Calculated properties

Compound; Symmetry; Case; Method; Calculated smallest valence-to-conduction band gap at the same k-point [eV]; measured
B1 AlN; -; +3.6% shear deformation between [001] and [110]; GW (G0W0 from PBE); 6.849; AlN (F-43m): smallest direct gap 5.93 eV (film, spectroscopic ellipsometry)
NbNaO₃; Amm2; -; DFT-PBE; 3.081; NbNaO3 (Pbcm): smallest direct gap 4.45 eV (295 K, spectroscopic ellipsometry)
ordered Ge₀.₄Si₀.₆; R3m; +2.4% shear deformation between [112̄0] and [0001]; DFT-PBE; 0.862; -
cristobalite-like GeSe₂; I4̄2d; -0.8% uniaxial strain parallel to [100]; DFT (LDA); 1.529; unstrained GeSe2 (P21/c): band gap 2.5 eV (crystalline)